{"formula": "monoclinic BF2", "sg": "P21/c", "xc": "r²SCAN+rVV10", "optical transition energy (median) [eV]": 14.17}
{"formula": "SbNO2F6", "sg": "Cmmm", "xc": "r²SCAN+D3(BJ)", "remark": "doubtful", "harmonic average of the effective mass of holes over crystal directions [mₑ]": 4.402}
{"formula": "monoclinic CoI3", "sg": "C2/m", "case": "uniaxial strain ∥ [010]: -1.6%", "xc": "rev-vdW-DF2", "remark": "doubtful", "me* [mₑ]": 1.12}
{"formula": "SrHfS3", "sg": "R-3", "xc": "hybrid DFT (HSE06)", "volume [Å3/atom]": 25}
{"formula": "matlockite-type BaFBr", "sg": "P4/nmm", "xc": "hybrid DFT (HSE06)", "calculated band-gap energy [eV]": 6.0, "observed": "band gap 8.3 eV (excitation spectrum threshold)"}
{"formula": "trigonal Fe7Co3", "sg": "P3m1", "xc": "DFT (LDA)", "D(E) averaged from about 0.2 eV below to about 0.2 eV above EF [states/eV per atom]": 1.856, "spin polarization P close to the Fermi level [%]": -1.13, "largest atomic spin magnetic moment [Bohr magnetons]": 2.035}
{"formula": "SbSeCl", "sg": "P63mc", "xc": "MACE-MPA-0+D3(BJ) (machine-learned potential)", "Voigt–Reuss–Hill shear modulus [GPa]": 8.75, "VRH-averaged elastic modulus E [GPa]": 22.83, "C11 [GPa]": 45.21, "C12 [GPa]": 23.68, "C13 [GPa]": 8.15, "C33 [GPa]": 22.40}
{"formula": "tetragonal Cr2C", "sg": "I4/mcm", "xc": "rev-vdW-DF2", "calculated band-gap energy [eV]": 0.0}
{"formula": "cubic Mn3Pb", "sg": "Pm-3m", "xc": "PET-OMat-S (machine-learned potential)", "remark": "not the ground state", "polycrystalline longitudinal sound velocity [km/s]": 3.043, "S-wave velocity of the polycrystalline material [km/s]": 1.991, "elastic-constant Debye temperature TD [K]": 254.0}
{"formula": "rhombohedral Na2BaBe2F8", "sg": "R-3m", "case": "constrained to the Na2SrBe2F8 lattice", "xc": "hybrid DFT (HSE06)", "calculated band-gap energy [eV]": 9.3}
{"formula": "orthorhombic Ag2Se3", "sg": "Immm", "case": "constrained to the Ag2Te3 lattice", "xc": "MGGAC", "D(E) averaged from about 0.2 eV below to about 0.2 eV above EF [states/eV per atom]": 0.427}
{"formula": "nickeline (NiAs)", "sg": "P63/mmc", "case": "+3% equibiaxial strain in (10-10), other strain components zero", "xc": "DFT (LDA)", "remark": "without LO-TO splitting", "highest phonon wavenumber at q = 0 (without LO–TO splitting) [cm⁻¹]": 267}
{"formula": "rhombohedral Y4Li2InGa", "sg": "R-3m", "case": "constrained to the Y4Ag2InGa lattice", "xc": "DFT (r2SCAN)", "D(E) averaged from about 0.2 eV below to about 0.2 eV above EF [states/eV per atom]": 0.677}
{"formula": "hexagonal LuCo3CuC", "sg": "P6/mmm", "case": "uniaxial strain ∥ [0001]: +0.8%", "xc": "PET-OMat-S (machine-learned potential)", "strain-induced change in total energy [meV per atom]": 0.640, "uniaxial stress σ (positive in tension) [GPa]": 2.109}
{"formula": "orthorhombic IrCuN4", "sg": "Cmmm", "xc": "SevenNet-l3i5 (machine-learned potential)", "lowest zone-center optical phonon frequency (negative if imaginary) [cm⁻¹]": 102.1}
{"formula": "orthorhombic Hf2NbIn", "sg": "Cmcm", "xc": "DFT (PBEsol)", "elastic-constant Debye temperature TD [K]": 252.4}